Calculated properties

compound  space group  case  functional  calculated band gap [eV]  observed
SrPbH2O2ClBr  P3m1, trigonal  1:1 superlattice  SCAN  3.32  -
CaAuBi  P6_3mc, hexagonal  -  HSE06 hybrid DFT  0.00  -
CoTeS  Pmn2_1, orthorhombic  -  BEEF-vdW  0.00  -
C15 NbCr2  -  -  AM05  0.00  -
3R-TaS2  -  -  DFT-LDA  0.00  -
LaRhBN  P4/nmm, tetragonal  -  HSE06 hybrid DFT  0.00  -
Ca2ZnCdP2  P2/m, monoclinic  2:2 superlattice  HSE12  1.58  -
CsSnClBr2  Amm2, orthorhombic  -  TM  0.33  CsSnClBr2 (alloy, Pm-3m): band gap = 2.1 eV (diffuse reflectance)